PbS (Fm-3m), in the unit cell of BaS; GLLB-SC; hole mass (harmonic mean over directions) 0.329 m_e; vs expt.: unstrained PbS (halite, Fm-3m): hole mass = 0.1 m_e (density-of-states)
PdNi3Ge2Si2 (Pm); SevenNet-0 (machine-learned potential); volume 13.7 Å³/atom
Cr6CdGe (Pm-3), -0.8% isotropic strain within the (001) plane; PBEsol; volume 12.3 Å³/atom
4H-SiC, -1.2% isotropic strain within the (0001) plane; PBEsol; mean electron effective mass 0.34 m_e; vs expt.: unstrained SiC (4H, P63mc): electron mass = 0.36 m_e (conductivity)
hexagonal diamond Sn; PBE; lowest optical phonon at the zone centre (negative if imaginary) 27.83 cm⁻¹
Pb2SnI6 (P-3m1); r²SCAN+rVV10; mean electron effective mass 0.37 m_e
Ag2PdSn (P4/nmm); PET-OMat-S (machine-learned potential); formation energy -0.20 eV/atom
SnGe2O6 (C2), on the lattice of SnSi2O6; PBEsol; mean distance to the nearest neighbour 1.771 Å; mean distance from the Ge site to its 4 nearest neighbours 1.757 Å
zincblende AlSb; PBEsol; calculated band gap 1.18 eV; vs expt.: band gap = 1.6 eV (zincblende, 0 K)
BaPbZr2O6 (Amm2), -2% isotropic strain within the (100) plane; PBEsol; mean electron effective mass 0.63 m_e
α-MnS (Fm-3m), +2.4% isotropic strain within the (001) plane; rev-vdW-DF2 (remark: not the ground state); volume 16.4 Å³/atom; vs expt.: unstrained MnS (Fm-3m): volume = 17.82 Å³/atom (diffraction)
SrHF (F-43m); PET-MAD-S 1.6 (machine-learned potential); volume 16.2 Å³/atom
PbPS3, sheet, biaxially strained in plane by +4%; PBE; energy relative to the unstrained cell 13.53 meV/atom; mean in-plane stress, positive in tension 1.224 N/m
Cs2RbI3 (I4/mmm); PBEsol; formation energy -1.88 eV/atom
Co2NiSi6 (I4/mmm), under uniaxial strain of +2% in the [110] direction, other dimensions fixed; WC; density of states within about 0.2 eV of the Fermi level 0.263 states/eV per atom
Rb2CrW5O18 (Cmmm); r2SCAN; largest spin moment on one atom 1.980 μB
PtCo3GeSi3 (R3); PET-OMat-S (machine-learned potential); bulk modulus 191 GPa
fluorite-type CoSi2 (Fm-3m); r2SCAN; volume 12.5 Å³/atom; vs expt.: volume = 12.87 Å³/atom (diffraction)
rocksalt ZrN (Fm-3m); PBEsol; volume 11.8 Å³/atom; vs expt.: volume = 11.99 Å³/atom (diffraction)
HfSi2N4 (I-42d); PBE; volume 10.7 Å³/atom
LiPd4HgAl2 (R-3m); r²SCAN+rVV10; density of states within about 0.2 eV of the Fermi level 0.347 states/eV per atom
Pb7S4Se3 (R-3m), R-3m order with 14% unlike pairs; PBEsol; energy relative to the R-3m order with 29% unlike pairs -0.008 meV/atom
BiSbSe3 (R3m), +1% isotropic strain within the (0001) plane; PET-OMAD-S+D3(BJ) (machine-learned potential); lowest optical phonon at the zone centre (negative if imaginary) 51.84 cm⁻¹
IrCo4 (I4/mmm); PW91; net magnetic moment 1.19 μB/atom